- ordered TiSi0.5Ge0.5 in C2/m, under biaxial strain of -1.2% in the (001) plane: PBE+SOC density of states within about 0.2 eV of the Fermi level 0.528 states/eV per atom
- ScCu3Se3 in R-3, at 10 GPa: vdW-DF electron effective mass 0.91 electron masses
- CMo2N2Nb in P-6m2, under biaxial strain of -0.5% in the (11-20) plane: DFT (LDA) density of states within about 0.2 eV of the Fermi level 0.281 states/eV per atom
- HgPbSSe in P4/mmm: MACE-MPA-0 (machine-learned potential) lowest optical phonon at the zone centre (negative if imaginary) -50.68 cm⁻¹
- zirconium diarsenide in Pnma, under biaxial strain of +1.5% in the (100) plane: PET-OMAD-S (machine-learned potential) energy relative to the unstrained cell 5.648 meV/atom, mean in-plane stress, positive in tension 3.165 GPa
- 15R-zinc(II) sulfide: DFT-PBE energy relative to the P63mc structure 0.37 meV/atom
- NiPtRu2Si4 in Pm: DFT-PBE volume 13.8 Å³ per atom
- palladium monotelluride in R-3m, constrained to the PtTe lattice: DFT (LDA) density of states within about 0.2 eV of the Fermi level 0.523 states/eV per atom, mean Fermi velocity 7.304 10⁵ m/s
- CaO6SnSrTi in Pmmm, under 10 GPa: DFT-PBEsol computed smallest direct gap 3.237 eV
- LiSb in P4/mmm: DFT-r2SCAN density of states within about 0.2 eV of the Fermi level 0.269 states/eV per atom, mean Fermi velocity 13.79 10⁵ m/s, shear modulus (Hill average) 16.59 GPa, Young's modulus (Hill average) 44.14 GPa, elastic constant C11 132.2 GPa, elastic constant C12 4.80 GPa
- ordered In0.25Ga0.25Al0.5N in Cm, under biaxial strain of -2% in the (001) plane: DFT-PBEsol volume 11.6 Å³ per atom
- ordered Al0.25In0.75P0.25As0.75 in Pm, under 1.5 GPa: LAK computed band gap 1.25 eV
- IrCuAs2I2 in P21/c: DFT (LDA) volume 20.7 Å³ per atom
- ordered BaZr0.5Ti0.5O3 in P4/mmm: DFT-PBEsol density 6.245 g/cm³, mean distance to the nearest neighbour 2.174 Å, lattice constant a 5.749 Å, lattice constant c 4.101 Å, mean distance from the Ba site to its 12 nearest neighbours 2.883 Å
- ordered Ba0.5Ca0.5ZrO3 in P4/mmm: AM05 (remark: doubtful) hole mass (harmonic mean over directions) 1.284 m_e
- ClLi4P in R-3m, under biaxial strain of -4.5% in the (0001) plane: DFT-PBEsol lattice constant a 3.995 Å, lattice constant c 21.45 Å, density 1.583 g/cm³, mean distance to the nearest neighbour 2.392 Å, shortest distance from Cl to its first shell of neighbours 2.616 Å, longest distance from Cl to its first shell of neighbours 2.616 Å
- RbLiSO in P3m1: r²SCAN0 computed band gap 2.93 eV
- CdN2Si in R3m, constrained to the ZnSiN2 lattice: PET-OMat-S (machine-learned potential) lowest optical phonon at the zone centre (negative if imaginary) 44.68 cm⁻¹
- silicon dioxide in C2: DFT-PBEsol lattice constant a 7.656 Å, lattice constant b 12.04 Å, lattice constant c 4.951 Å, density 1.914 g/cm³, mean distance to the nearest neighbour 1.631 Å, β of the conventional cell 113.9 °; vs expt.: SiO2 (hexagonal): density 2650 kg/m³ (298 K)
- CoHoP3Zn2 in Amm2: DFT-PBE lattice constant a 18.92 Å, lattice constant b 3.911 Å, lattice constant c 6.788 Å
- cubic double perovskite GaO6SbSr2, under biaxial strain of -1% in the (110) plane: rSCAN electron effective mass 0.23 electron masses
- AlN in Fm-3m: PBEsol+D3(BJ) (remark: doubtful: it includes the strain energy of another functional's geometry) formation energy -1.46 eV per atom; vs expt.: AlN (P63mc): formation enthalpy -318 kJ/mol (298 K, Kubaschewski thermochemical tables)
- magnesium niobate in P42/mnm: MACE-MPA-0 (machine-learned potential) (remark: without LO-TO splitting) highest zone-center phonon 839 cm⁻¹; vs expt.: MgNb2O6 (Pbcn): highest zone-centre phonon 906.8 cm⁻¹ (powder, doped, Raman)
- AlBGa2N4 in P3m1: PET-OMAD-S (machine-learned potential) shear modulus (Hill average) 76.06 GPa, Young's modulus (Hill average) 203.7 GPa, elastic constant C11 292.0 GPa, elastic constant C12 194.6 GPa, elastic constant C13 118.2 GPa, elastic constant C33 460.4 GPa